Simulation summary

| compound | symmetry | case | theory | remark | result | measured |
|---|---|---|---|---|---|---|
| AuBaSi3 | I4mm | - | DFT (PBEsol) | without LO-TO splitting | highest Γ-point phonon frequency 348 1/cm | - |
| elemental phosphorus | R-3m | at 4 GPa | DD-r²SCANH | - | calculated min. direct gap 2.539 eV | P (orthorhombic layered black phosphorus, Cmce) at ambient pressure: band gap 0.3 eV (electrical measurements) |
| titanium(IV) oxide | Pna21 | on the lattice of GeO2 | HSE06+BSE | - | binding energy of the lowest zero-momentum exciton 1.196 eV; EX (lowest bright state) 4.494 eV; index of refraction n at a wavelength of 589 nm accounting for electron-hole attraction 2.092 | unstrained TiO2 (anatase, I41/amd): refractive index 2.55 (powder); unstrained TiO2 (rutile, P42/mnm): exciton binding energy 4 meV (1.6 K, approximate, 1s exciton peak below main edge, wavelength-modulated optical absorption) |
| ScRuNiAl | F-43m | - | r²SCAN+rVV10 | - | heat of formation -0.67 eV/atom | - |
| ordered Zr0.5Ti1.5PSe2 | Pm | - | r²SCAN+D3(BJ) | - | near-Fermi-level density of states (DOS, window half-width ≈ 0.4 eV) 0.378 states/eV per atom; max. Γ phonon freq. (computed cell) 399.4 1/cm; energy of mixing ΔE_mix (reference states: Ti2PSe2 and Zr2PSe2, both in space group R-3m) 18.18 meV atom⁻¹ | - |
| CNH6F | R3m | +1% biaxial strain in the (0001) plane | rVV10 | without LO-TO splitting | highest Γ-point phonon frequency 3049 1/cm | - |
| Al2SeSCl2 | P-1 | - | MACE-MPA-0+D3(BJ) (machine-learned potential) | - | bulk modulus K 18 GPa | - |
| KIrS2 | R3m | +3% uniaxial strain along [0001], other dimensions held | DFT-LDA | - | min. optical phonon freq. at Γ (imag. as negative) 106.9 1/cm | - |
| ordered Mg0.2Cd0.8Se0.2S0.8 | I-4 | - | DFT (PBEsol) | - | ε(0) 9.3 | - |
| Al2InPN2 | P3m1 | - | r2SCAN meta-GGA | - | volume 15.1 Å3/atom | - |
| Pd2NiTi | P4/mmm | - | HSE06 hybrid DFT | - | volume 13.6 Å3/atom | - |
| rutile iridium(IV) oxide | - | +3% uniaxial strain along [001] | optB88-vdW | - | near-Fermi-level density of states (DOS, window half-width ≈ 0.2 eV) 0.524 states/eV per atom; strain energy 14.61 meV atom⁻¹; tension-positive uniaxial stress 14.63 GPa | - |